{"compound": "FeNi", "space_group": "Pmma", "method": "GGA-PBEsol", "volume [Å³/atom]": 10.8, "expt.": "FeNi (P4/mmm): volume = 11.49 Å³/atom (diffraction)"}
{"compound": "CS2", "space_group": "P42/mnm", "method": "HSE06+D3", "volume [Å³/atom]": 31.0}
{"compound": "ordered GaP0.4As0.4Sb0.2", "space_group": "C2, no. 5", "method": "PBEsol+D3(BJ)", "volume [Å³/atom]": 22.4}
{"compound": "TaRhCoPt", "space_group": "Pmmm, no. 47", "system": "-0.5% uniaxial strain along [001]", "method": "SevenNet-0 (machine-learned potential)", "volume [Å³/atom]": 14.4}
{"compound": "CeSi", "space_group": "Pnma, no. 62", "system": "+0.8% uniaxial strain along [010]", "method": "SevenNet-l3i5 (machine-learned potential)", "volume [Å³/atom]": 23.2, "expt.": "unstrained CeSi (Pnma): volume = 24.42 Å³/atom (diffraction)"}
{"compound": "C7H9NO2S", "space_group": "P1, no. 1", "method": "SevenNet-0+D3(BJ) (machine-learned potential)", "volume [Å³/atom]": 9.2, "expt.": "volume = 10.14 Å³/atom (295 K, diffraction)"}
{"compound": "TiSiGe", "space_group": "Fdd2, no. 43", "method": "r²SCAN", "volume [Å³/atom]": 14.9}
{"compound": "C8H12", "space_group": "C2/c", "system": "at 4 GPa", "method": "rVV10", "volume [Å³/atom]": 6.7, "expt.": "C8H12 (C2/c) at ambient pressure: volume = 8.51 Å³/atom (103 K, diffraction)"}